Calculated properties

## HFeO2 (space group No. 31)
SevenNet-l3i5 (machine-learned potential) results
atomic volume: 8.6 A^3/atom
measured: HFeO2 (Cmc21): volume = 9.32 Å³/atom (diffraction)

## ZrNbO4 (space group P-4m2)
MACE-MPA-0 (machine-learned potential) results
lowest optical-branch frequency at the BZ center (negative for an imaginary mode): 39.38 cm-1

## Sn2SSe (space group No. 123)
HSE results
remark: doubtful: it includes the strain energy of another functional's geometry
energy relative to the R-3m ordering: 9.387 meV per atom

## Cd5HgS6 (cadmium mercury sulfide) (space group No. 8)
Stillinger-Weber (force field) results
atomic volume: 24.9 A^3/atom

## Ga3In2Sb5 (gallium indium antimonide) (space group No. 160)
PET-OMAD-S (machine-learned potential) results
B0: 45 GPa

## bismuth(III) sulfide, free-standing 2D crystal
HSE results
calculated minimum direct band gap: 2.067 eV

## NbZrTi2Si4 (niobium zirconium titanium silicide) (space group No. 47), +0.8% uniaxial strain along [001]
GGA-PBEsol results
atomic volume: 15.4 A^3/atom

## Ga4AlN2Sb3 (space group R3m)
PET-OMat-S (machine-learned potential) results
atomic volume: 22.1 A^3/atom

## BiAsTa2O4S4, free-standing 2D crystal
HSE results
calculated minimum direct band gap: 3.200 eV

## ZrTiVN3 (zirconium titanium vanadium nitride) (space group No. 156), +1.6% uniaxial strain along [1-100]
PET-OMAD-S (machine-learned potential) results
atomic volume: 9.9 A^3/atom

## zinc telluride, -0.8% biaxial strain in the (001) plane
PET-OMAD-S (machine-learned potential) results
energy difference ΔE with respect to the unstrained lattice: 0.742 meV per atom
average in-plane stress (tensile positive): -0.530 GPa

## T1-phase NaNbO3 (space group Cmcm)
MACE-MPA-0 (machine-learned potential) results
total-energy difference E − E_Pm-3m: -18.51 meV per atom